Computed values

| formula | space group | case | experimental value | functional | remark | result |
|---|---|---|---|---|---|---|
| LuNi2B2C | I4/mmm | - | - | DFT (PBEsol) | - | formation energy -0.54 eV/atom |
| hexagonal diamond Si | - | -0.5% isotropic strain within the (10-10) plane | unstrained Si (Fd-3m): volume = 20.02 Å³/atom (298 K, diffraction) | LAK | - | volume 20.2 Å³/atom |
| MoP | P63/mmc | - | MoP (P-6m2): density = 7.34 g/cm³ | DFT (PBE) | - | density 7.255 g/cm³; mean distance to the nearest neighbour 2.462 Å; lattice constant a 3.229 Å; lattice constant c 6.435 Å; mean distance from the P site to its 6 nearest neighbours 2.462 Å |
| WMoSi4 | P4/mmm | +2% uniaxial strain along [110], other dimensions held | - | DFT (PBEsol) | - | mean distance to the nearest neighbour 2.589 Å; shortest distance from Si to its first shell of neighbours 2.571 Å; longest distance from Si to its first shell of neighbours 2.662 Å |
| wurtzite AlSb | - | at the lattice parameters of GaSb | - | DFT (PBE) | - | mean distance to the nearest neighbour 2.686 Å; mean distance from the Al site to its 4 nearest neighbours 2.689 Å |
| ordered Ta0.5Nb0.5Bi | Imm2 | - | - | PET-MAD-S 1.6 (machine-learned potential) | - | volume 22.9 Å³/atom |
| WSi2 | P4/mmm | - | WSi2 (I4/mmm): highest zone-centre phonon = 450 cm⁻¹ (film, Raman scattering) | DFT (PBEsol) | without LO-TO splitting | highest zone-center phonon 481 cm-1 |
| Al2CoNi | P4/mmm | - | - | DFT (PBE) | - | magnetic moment 0.14 μB/atom |
| Sc5AlN6 | P2/m | - | - | DFT (PBEsol) | doubtful: the gap is so narrow that the bands may be crossed or inverted | calculated smallest direct gap 0.054 eV |
| MnCoPtNi | Pmmm | - | - | DFT-LDA | - | density of states at the Fermi level 1.400 states/eV per atom; mean Fermi velocity 2.328 10⁵ m/s; spin polarisation near the Fermi level 7.72 %; largest spin moment on one atom 2.900 μB |
| ordered Sr0.5Ca0.5Zr0.5Ti0.5O3 | P4/n | -1.2% uniaxial strain parallel to [110] | - | DFT (PBEsol) | - | calculated band gap 2.72 eV |
| 2H-WSe2 | P63/mmc | at 3 GPa | WSe2 (2H, P63/mmc) at ambient pressure: smallest direct gap = 1.71 eV (77 K, A exciton transition energy, exciton binding not added) | GFN1-xTB (tight binding) | - | calculated smallest direct gap 2.026 eV |
| Rb2MnO2 | Pbcn | - | - | PBE+U | - | formation energy -1.57 eV/atom |
| CuAl3 | I4/mmm | - | - | DFT (PBEsol) | - | lattice constant a 3.897 Å; lattice constant c 7.794 Å; density 4.054 g/cm³; mean distance to the nearest neighbour 2.756 Å |
| cubic TiO2 | Fm-3m | - | TiO2 (P42/mnm): volume = 10.41 Å³/atom (diffraction) | rigid-ion Morse (force field) | - | volume 10.0 Å³/atom |
| cubic CaRuO3 | Pm-3m | on the lattice of SrRuO3 | - | r2SCAN meta-GGA | - | density of states within about 0.2 eV of the Fermi level 0.239 states/eV per atom; spin polarisation near the Fermi level -60.40 %; largest spin moment on one atom 1.644 μB |
| ordered Ba0.5Sr0.5TiO3 | Pm | - | Ba0.5Sr0.5TiO3 (alloy, Pm-3m): smallest direct gap = 3.96 eV (film, optical transmittance) | HSE03 | - | calculated smallest direct gap 3.852 eV |
| NaH | Fm-3m | +0.5% isotropic strain within the (001) plane | - | HSE06@PBE | - | calculated smallest direct gap 5.790 eV |
| InGa2As3 | Imm2 | P = 1 GPa | - | DFT (PBEsol) | - | volume 24.0 Å³/atom |
| ordered PbS0.2Te0.8 | I4/mmm | +1.5% uniaxial strain parallel to [100] | - | GFN1-xTB (tight binding) | - | volume 28.7 Å³/atom |
| rock-salt CaTe | Fm-3m | +2% uniaxial strain parallel to [001] | - | PET-MAD-S 1.6 (machine-learned potential) | - | energy relative to the unstrained cell 3.188 meV/atom; uniaxial stress, positive in tension 1.503 GPa |
| CdPbSTe | R3m | - | - | DFT-LDA | - | formation energy -0.42 eV/atom |
| Y2GeSiO7 | Pm | +1% isotropic strain within the (001) plane | - | HSE06@PBE | - | calculated band gap 5.93 eV |
| YSc3InN5 | R3m | - | - | DFT (PBEsol) | - | lattice constant a 3.254 Å; lattice constant c 39.36 Å; density 5.640 g/cm³; mean distance to the nearest neighbour 2.273 Å; shortest distance from In to its first shell of neighbours 2.303 Å; longest distance from In to its first shell of neighbours 2.328 Å |
| HfMoN2 | P3m1 | - | - | PW91 | doubtful: it includes the strain energy of another functional's geometry | formation energy -1.06 eV/atom |
| willemite-II Si3N4 | - | -1% uniaxial strain parallel to [111] | - | DFT (PBEsol) | - | lowest optical phonon at the zone centre (negative if imaginary) 271.6 cm⁻¹ |
| TaNb2WSi4 | R3m | - | - | DFT (PBE) | - | density of states within about 0.2 eV of the Fermi level 0.508 states/eV per atom |
| ordered Ba0.5Sr0.5RuO3 | Fm-3m | - | - | LAK | doubtful: the cells may be in different spin or electronic states, so their differences needn't come from the stated change | density of states within about 0.2 eV of the Fermi level 0.266 states/eV per atom; spin polarisation near the Fermi level -55.13 %; largest spin moment on one atom 1.782 μB |
| Hf2Ge | I4/mcm | +3% biaxial strain parallel to (100), zero out-of-plane strain | - | r2SCAN meta-GGA | doubtful | energy relative to the unstrained cell 34.71 meV/atom |
| AuCuSn2 | Pnnm | +1.5% isotropic strain within the (100) plane | - | PBE+D3(BJ) | - | density of states within about 0.2 eV of the Fermi level 0.339 states/eV per atom; energy relative to the unstrained cell 4.813 meV/atom; mean in-plane stress, positive in tension 2.359 GPa |
| LiPbBr3 | Pm-3m | - | - | r2SCAN meta-GGA | - | electron effective mass 0.22 m_e |
| OsPAs | Pmn2_1 | P = 4 GPa | - | HSEsol | - | calculated smallest direct gap 1.728 eV |